Computed values

| crystal | symmetry | case | expt. | functional | remark | result |
|---|---|---|---|---|---|---|
| GaAl2As3 | P3m1 | +2.4% biaxial strain in the (0001) plane | - | PET-MAD-S 1.6+D3(BJ) (machine-learned potential) | - | lowest Γ-point phonon frequency excluding acoustic modes (imaginary reported as negative) 62.90 cm-1 |
| Cd3SSe2 | P3m1, No. 156 | - | - | r²SCAN | - | computed lowest direct band-gap energy E_dir 0.990 eV |
| L10 PtFe | P4/mmm, No. 123 | +1% biaxial strain in the (001) plane | unstrained PtFe (P4/mmm): net moment 1.7 μB/atom | GGA-PBEsol | - | magnetic moment per atom 1.63 μB/atom |
| titanium tin sulfide TiSn3S8 | R-3m, No. 166 | +3% uniaxial strain along [11-20], other dimensions held | - | GGA-PBEsol | - | mean nearest-neighbor separation 2.500 Å; shortest Ti–neighbor distance in the first coordination shell 2.444 Å; maximum distance from Ti to its first-shell neighbors 2.456 Å |
| niobium titanium oxide Nb3TiO8 | C2/m, No. 12 | -3% biaxial strain in the (001) plane | - | GGA-PBE | - | computed band gap 0.00 eV |
| ω-Ti | - | - | - | WC | doubtful: it includes the strain energy of another functional's geometry | total energy relative to the hexagonal close-packed (A3) phase -12.97 meV atom⁻¹ |
| In | R-3m, No. 166 | - | In (I4/mmm): volume 26.02 Å³/atom (diffraction) | PET-MAD-S 1.6 (machine-learned potential) | - | V/N 26.0 Å^3/atom |
| Ge5SiN8 | I-4, No. 82 | +1% biaxial strain in the (001) plane | - | GGA-PBEsol | - | average electron effective mass 0.24 m_0 |
| Ag2CaGeO4 | I-42m, No. 121 | +1.6% uniaxial strain along [100] | - | DFT-LDA | - | average electron effective mass 0.22 m_0 |
| tin sulfide SnS2 | Fd-3m, No. 227 | - | - | MACE-MPA-0+D3(BJ) (machine-learned potential) | - | energy per atom referenced to the I-42d structure -125.9 meV atom⁻¹ |
| lanthanum yttrium telluride LaYTe6 | - | 2D form | - | GGA-PBE | - | density of states within about 0.2 eV of the Fermi energy 0.228 states/eV per atom |
| cadmium tin sulfide CdSnS2 | P4/nmm, No. 129 | - | - | SevenNet-0 (machine-learned potential) | doubtful: it includes the strain energy of another functional's geometry | enthalpy of formation -0.30 eV per atom |
| HfTiSi4 | Amm2 | +1.5% biaxial strain in the (001) plane | - | GGA-PBE | - | lattice constant a 3.671 Å; cell length b 3.667 Å; lattice constant c 13.96 Å; theoretical density 5.984 g/cm3; mean nearest-neighbor separation 2.567 Å; shortest Si–neighbor distance in the first coordination shell 2.429 Å |
| Sn6SSe5 | Amm2, No. 38 | -3% biaxial strain in the (001) plane | - | rev-vdW-DF2 | - | energy relative to the unstrained structure 18.78 meV atom⁻¹; ⟨σ_∥⟩ (tension positive) -3.943 GPa |
| Sn2SeS | Pmc21 | - | - | r²SCAN | - | computed lowest direct band-gap energy E_dir 0.455 eV |
| tantalum nickel silicide TaNiSi2 | Pmm2, No. 25 | - | - | GGA-PBEsol | - | enthalpy of formation -0.36 eV per atom |
| CdSn2ZnO4 | I4mm | - | - | PBE+D3(BJ) | - | V/N 17.0 Å^3/atom |
| tungsten molybdenum sulfide WMoS4 | P-3m1, No. 164 | - | - | PBE+D3(BJ) | - | V/N 17.3 Å^3/atom |
| lithium lanthanum zinc arsenide LiLaZnAs2 | Pmmm, No. 47 | at 5 GPa | - | AM05 | doubtful | density of states within about 0.2 eV of the Fermi energy 0.293 states/eV per atom |
| rutile (TiO2) | - | +0.75% biaxial strain in the (001) plane | unstrained TiO2 (rutile, P42/mnm): electronic permittivity 7.37 (weighted mean over directions), refractive index 2.7 (in air) | GGA-PBE | - | lowest Γ-point phonon frequency excluding acoustic modes (imaginary reported as negative) -108.7 cm-1; relative permittivity ε_r (electronic contribution, averaged over directions) 7.877; long-wavelength refractive index n_∞ averaged over polarisation directions 2.807 |
| rock-salt InP | - | - | - | SCAN | - | density of states within about 0.2 eV of the Fermi energy 0.513 states/eV per atom; mean Fermi velocity ⟨v_F⟩ 7.107 10⁵ m/s |
| magnesium zinc oxide MgZnO2 | P3m1, No. 156 | - | MgZnO2 (alloy, P63mc): band gap 4.5 eV (film) | HSE06@PBE | - | computed lowest direct band-gap energy E_dir 3.465 eV |
| Ga3NPAs | P3m1, No. 156 | - | - | GGA-PBE | - | V/N 18.7 Å^3/atom |
| tin cadmium selenide SnCdSe2 | P4/mmm, No. 123 | +2.4% uniaxial strain along [001], other dimensions held | - | r²SCAN | - | mean nearest-neighbor separation 2.926 Å; shortest Se–neighbor distance in the first coordination shell 2.926 Å; maximum distance from Se to its first-shell neighbors 2.990 Å |